AlN (Fm-3m), -1% biaxial strain parallel to (110) by MEAM (force field) => volume per atom 8 Å^3/atom; vs experiment: unstrained AlN (P63mc): volume = 10.43 Å³/atom (diffraction)
Cs2PbF2Cl2 (I4/mmm) by PBEsol => static dielectric constant ε$_0$ 13
Al$_2$GaAs$_2$Sb (Imm2), +1.2% biaxial strain parallel to (010) by PBEsol+D3(BJ) => calculated smallest valence-to-conduction band gap at the same k-point 1.198 eV
Sn$_9$C (R3m) by PBEsol => lowest Γ-point phonon frequency excluding acoustic modes (imaginary reported as negative) 24.57 cm^-1
scheelite-type VLuO$_4$ by HSE06 => lattice parameter a 4.982 Å, unit-cell edge length c 11.07 Å, crystallographic density D$_x$ 7.006 g/cm³, mean NN distance 1.815 Å, mean bond length at the V site for 4-fold coordination 1.714 Å; vs experiment: VLuO4 (zircon-type, I41/amd): density = 6.266 g/cm³ (single crystal, 296 K, X-ray density, single-crystal X-ray diffraction)
CuGdO$_2$ (P6$_3$/mmc), -1% biaxial strain parallel to (0001) by PBEsol (remark: without LO-TO splitting) => highest-frequency Γ mode without LO–TO splitting 722 cm^-1
SnNiO$_3$ (R-3), [11-20] axis strained by -2.25%, remaining dimensions unchanged by r²SCAN => maximum site-projected spin moment 1.685 μB, E(ε) − E(0) 5.795 meV atom⁻¹, uniaxial stress σ (positive in tension) -7.532 GPa
CaOsRuO6 (P312) by PBEsol (remark: doubtful) => lowest Γ-point phonon frequency excluding acoustic modes (imaginary reported as negative) 153.8 cm^-1
Co$_2$Si (Fm-3m), +1% biaxial strain parallel to (001) by HSE06 (remark: without LO-TO splitting) => highest-frequency Γ mode without LO–TO splitting 440 cm^-1
ZrNaKCl$_6$ (I-4) by r2SCAN+D3(BJ)-ATM (remark: doubtful) => electron effective mass 2.46 m0
Ni$_5$Co (Cmmm) by r²SCAN => lowest Γ-point phonon frequency excluding acoustic modes (imaginary reported as negative) 189.0 cm^-1
MoYN$_3$ (Ama2) by r²SCAN => volume per atom 15 Å^3/atom
TaTi$_2$YO$_8$ (I-4m2) by r2SCAN+D3(BJ)-ATM (remark: doubtful: it includes the strain energy of another functional's geometry) => ΔH$_f$ -3.3 eV atom⁻¹
Cs2NaAsBr2Cl4 (I4/mmm, #139) by WC => hole effective mass (harmonic mean over directions) 2.598 m0, maximum zone-centre vibrational frequency of the computational cell 269.2 cm^-1
Cs2ZnSi (Cmcm) by r²SCAN => ΔH$_f$ -0.1 eV atom⁻¹
Li$_2$SrTe$_2$ (I4/mmm) by revTPSS => calculated smallest valence-to-conduction band gap at the same k-point 1.848 eV
AlLiCa (P-62m) by PET-OMat-S (machine-learned potential) (remark: doubtful: it relaxed to a cell whose proportions differ from the given one's by over 8%) => volume per atom 25 Å^3/atom
In$_4$CuAu (P4/mmm), -0.5% biaxial strain parallel to (110) by PBEsol => near-Fermi-level density of states (DOS, window half-width ≈ 0.2 eV) 0.335 states/eV per atom, E(ε) − E(0) 0.302 meV atom⁻¹, half-trace of the in-plane stress tensor (compression negative) -0.384 GPa
Ga$_2$Ir (P-62m) by PET-MAD-S 1.6 (machine-learned potential) => bulk elastic modulus 158 GPa
CuPdAsO (P4/nmm) by PBEsol => ΔH$_f$ -0.3 eV atom⁻¹
SnMg$_2$GeSe$_6$ (R3) by PET-OMAD-S (machine-learned potential) => volume per atom 23 Å^3/atom
ZnAuZr$_2$ (P4/mmm) by mBEEF => calculated band gap 0.0 eV
CdInIr$_2$ (P4/mmm) by MACE-MPA-0 (machine-learned potential) => bulk elastic modulus 168 GPa
Sc3PtNi2 (P4/mmm) by PBEsol => ΔH$_f$ -0.7 eV atom⁻¹
Cu2ZnGeS3Te (Cm) by HISS+SOC => volume per atom 21 Å^3/atom
Ga$_5$InAs$_6$ (P31m), -3% strain applied along the [11-20] axis by PBEsol => E(ε) − E(0) 7.028 meV atom⁻¹, uniaxial stress σ (positive in tension) -3.171 GPa
ZnCu$_2$GeSe$_2$Te$_2$ (Fmm2) by PBEsol (remark: without LO-TO splitting) => highest-frequency Γ mode without LO–TO splitting 237 cm^-1
zinc-blende ZnO by PBEsol (remark: doubtful: two programs disagree under PBEsol) => average lattice thermal conductivity of the isotopically pure crystal at 300 K 60.66 W/(m K)
IrCdRbCl$_6$ (P312) by MACE-MPA-0+D3(BJ) (machine-learned potential) => single-crystal elastic constant C44 8.00 GPa, Poisson's ratio (Hill) 0.303, longitudinal sound velocity v$_l$ (polycrystalline) 2.627 km/s, transverse elastic wave velocity in the polycrystal 1.396 km/s, θ$_D$ from the mean sound velocity 150.2 K
ErSc3In2N6 (P3m1) by PET-OMat-S (machine-learned potential) => single-crystal elastic constant C44 101.2 GPa, Poisson's ratio (Hill) 0.235, longitudinal sound velocity v$_l$ (polycrystalline) 6.960 km/s, transverse elastic wave velocity in the polycrystal 4.098 km/s, θ$_D$ from the mean sound velocity 583.1 K
Ga$_6$Ni$_2$Zr$_3$Hf (R3m) by PBEsol => longitudinal sound velocity v$_l$ (polycrystalline) 5.333 km/s, transverse elastic wave velocity in the polycrystal 3.019 km/s, θ$_D$ from the mean sound velocity 399.1 K
RhNiCu2 (Pmm2) by PET-OMat-S (machine-learned potential) => lowest Γ-point phonon frequency excluding acoustic modes (imaginary reported as negative) 118.0 cm^-1